Calculated properties

ZnGa5P6 (space group Cm, no. 8) | PBEsol | shear modulus G: 39 GPa | Young modulus: 100 GPa
Na2Sn2S3 (space group Cm, no. 8) | r2SCAN | net spin moment: 0.00 μB per atom
AgCuZnSiTe4 (space group Pc, no. 7) | TASK | excess of the minimum direct energy gap over E_g (DFT, TASK functional): 0.04 eV
LiAgSe (space group R-3m) | r2SCAN+D4 | density: 5.39 g/cm^3 | density of states at the Fermi level: 0.003 per eV per atom
Bi3Te4 (space group R-3m, no. 166) | r2SCAN+D4 | average volume per atom: 34.8 Å³/atom
Mg11HgAs8 (space group C2) | r2SCAN+rVV10 | average volume per atom: 23.6 Å³/atom
vanadium monosulfide (space group Pmmn, no. 59) | r2SCAN | density: 4.33 g/cm^3 | energy relative to competing phases: 110 meV per atom | cohesive energy: 5.02 eV atom⁻¹; vs expt.: VS (hexagonal, P63/mmc): density = 4.89 g/cm³ (theoretical density)
Ag2Mg2CdSe4 (space group R-3m, no. 166) | r2SCAN+rVV10 | enthalpy of formation: -0.79 eV atom⁻¹
Zn5Si3P6Te2 (space group I-43m) | r2SCANh | average volume per atom: 20.8 Å³/atom
FeTeO3 (space group Pnma, no. 62) | r2SCAN+U | enthalpy of formation: -1.32 eV atom⁻¹
AlTeBr (space group Pbca, no. 61) | HSE06+D3 | computed E_g: 3.39 eV
Dy6ReO12 (space group P2_1/c, no. 14) | PBEsol | enthalpy of formation: -3.24 eV atom⁻¹
Mn3Ir (space group P6_3/mmc, no. 194) | r2SCAN | compression modulus: 136 GPa
NiPtRh2O6 (space group R3), temperature: 300 | Boltzmann equation in r2SCAN+U | average phonon linewidth-to-frequency ratio at 300 K from the Boltzmann transport equation with r2SCAN+U: 0.55 % | off-diagonal share of the phonon thermal conductivity at 300 K in an r2SCAN+U BTE calculation: 0.31 %
ScMnNi2 (space group P4/mmm, no. 123) | r2SCAN | enthalpy of formation: -0.34 eV atom⁻¹
HfV3O8 (space group Pca2_1, no. 29) | r2SCAN+U | average volume per atom: 10.2 Å³/atom
Y2Cu3Zn12Si2 (space group R-3m, no. 166) | r2SCAN | net spin moment: 0.00 μB per atom
MoO3 (space group Ama2) | r2SCAN | highest zone-centre vibrational wavenumber excluding the longitudinal-optical (LO) shift: 1000 cm^-1 | position of the strongest Raman peak between 120 and 400 cm⁻¹: 200 cm^-1 | scattering efficiency S of the strongest band at Raman shifts from 120 to 400 cm⁻¹: 344.2 10⁻⁹ per cm and steradian | area of the most intense Raman band in the 120–400 cm⁻¹ range as a percentage of the full-spectrum area: 15 % | total Raman scattering efficiency in the 120–400 cm⁻¹ range (excluding LO modes): 874.5 10⁻⁹ per cm and steradian; vs expt.: MoO3 (alpha, orthorhombic layered, Pnma): highest zone-centre phonon = 992 cm⁻¹ (300 K, micro-Raman)
B8 beryllium telluride | r2SCAN+rVV10 | compression modulus: 71 GPa; vs expt.: BeTe (F-43m): bulk modulus = 66.8 GPa
TiCuAl2 (space group P4/mmm, no. 123) | r2SCAN | density: 4.75 g/cm^3 | energy relative to competing phases: -4 meV per atom | cohesive energy: 4.35 eV atom⁻¹ | density of states at the Fermi level: 0.43 per eV per atom
Hf2TaAl (space group Cmcm), (110) surface | r2SCAN | work function φ: 3.90 eV
Mn3O5 (space group C2/c, no. 15) | r2SCAN+U | density: 4.97 g/cm^3 | energy relative to competing phases: 45 meV per atom | density of states at the Fermi level: 0.22 per eV per atom
ZnBe4(CN2)5 (space group I-4) | r2SCANh | average volume per atom: 10.0 Å³/atom
VBO4 (space group P2/c, no. 13) | r2SCAN+U | density: 2.94 g/cm^3 | energy relative to competing phases: 8 meV per atom
Hf4Ni4Ga2SbAs (space group Pm, no. 6) | r2SCAN | compression modulus: 158 GPa
magnesium bromide (space group P-3m1, no. 164), temperature: 300 | r2SCAN+rVV10 | highest directional κ_L at 300 K (r2SCAN+vdW): 6.2 W/m-K | directionally averaged lattice thermal conductivity κ_l at 300 K for a monoisotopic composition (Peierls–Boltzmann equation, r2SCAN): 4.49 W/m-K | proportion of heat-carrying phonon scattering due to four-phonon interactions in an r2SCAN BTE calculation at 300 K: 9.0 % | cutoff MFP giving half of the total lattice thermal conductivity at 300 K by the BTE with the r2SCAN meta-GGA: 17.2 nm | phononic thermal conductivity κ_ph parallel to the crystallographic a axis at 300 K from the BTE at the r2SCAN level: 6.20 W/m-K | κ_ph(300 K) parallel to b from the Peierls–Boltzmann equation at the r²SCAN level: 6.20 W/m-K
Ti2B2C (space group Cmcm, no. 63) | r2SCAN | enthalpy of formation: -0.87 eV atom⁻¹
CaYTa2O3N3 (space group R3, no. 146), gap: G0W0, wavelength: 589, thickness: 500 | r2SCAN with independent particles and G0W0's gap, where absorption reaches 1 per μm (remark: by direct transitions alone, 0.11 eV above the indirect gap) | threshold energy hν for an absorption coefficient of 1 per micron: 3.36 eV
Al7BN8 (space group P3m1, no. 156) | HSE06 | computed E_g: 5.18 eV
Lu2BeO4 (space group Pnma, no. 62) | r2SCAN | pressure coefficient of the mean refractive index: 2.32 10⁻³ per GPa | maximum stress-optic coefficient: 4.67 per TPa | max. AOFM for longitudinal acoustic waves: 1.90 10⁻¹⁵ s³/kg | largest Brillouin scattering figure of merit n⁷p²/ρv: 46.8 10⁻⁹ m² s/kg
GaGeAsSe (space group P6_3mc, no. 186), wavelength: 580, thickness: 500, diameter: 5, bias: 0, gap: HSE06, bands: semilocal | AMSET (on r2SCAN's bands) | electron drift mobility in the photodiode: 425.0 cm2/V·s | hole mobility in the photodiode: 260.6 cm2/V·s
YPdRuO6 (space group P21/m) | a learned potential, harmonic, on a structure that the potential relaxed and DFT didn't | wavenumber of the lowest-lying q = 0 optical phonon computed with an ML potential (negative for an unstable mode): 76 cm^-1 | highest zone-centre mode wavenumber from an ML force field neglecting LO/TO splitting: 757 cm^-1 | lowest vibrational wavenumber among modes that double the unit cell (machine-learned force field, negative when imaginary): 39 cm^-1 | imaginary soft-mode frequency from an ML potential (most negative value, 0 if none): 0 cm^-1 | highest phonon frequency from a machine-learned interatomic potential: 769 cm^-1 | mean phonon frequency ⟨ω⟩ (MLIP): 374 cm^-1